Calculated properties

In the lab, PbS (Fm-3m) shows a longitudinal speed of sound of 3.46 km/s (NaCl type), a transverse speed of sound of 1910 m/s (NaCl type) and a Debye temperature of 228 K.
Task: estimate the BEEF-vdW result for galena (PbS).
Answer: longitudinal speed of sound 3.53 km/s, transverse speed of sound 2.02 km/s and Debye temperature 216 K

As measured, CdCr2Se4 (Fd-3m) has a Debye temperature of 360 K (spinel, 90 K).
Q: What does r2SCAN+D3 give for spinel CdCr2Se4 (space group Fd-3m) (remark: D3 may have made this false)?
A: The longitudinal speed of sound is 4.46 km/s, the transverse speed of sound is 2.20 km/s and the Debye temperature is 259 K.

As measured, V (Im-3m) has a longitudinal speed of sound of 6.027 km/s (298 K, quasi-isotropic), a transverse speed of sound of 2.78 km/s (polycrystal, 295 K, ultrasonic interferometry) and a Debye temperature of 380 K (calorimetric, low-temperature limit).
Q: What does OFR2 give for bcc V?
A: The longitudinal speed of sound is 6.09 km/s, the transverse speed of sound is 2.21 km/s and the Debye temperature is 309 K.

When Y (P63/mmc) is measured, the longitudinal speed of sound is 4.3 km/s, the transverse speed of sound is 2420 m/s (α) and the Debye temperature is 256 K (hexagonal, low-temperature value).
Q: What does revPBE+D3 give for hcp Y (space group P63/mmc, No. 194)?
A: The longitudinal speed of sound is 4.07 km/s, the transverse speed of sound is 2.42 km/s and the Debye temperature is 253 K.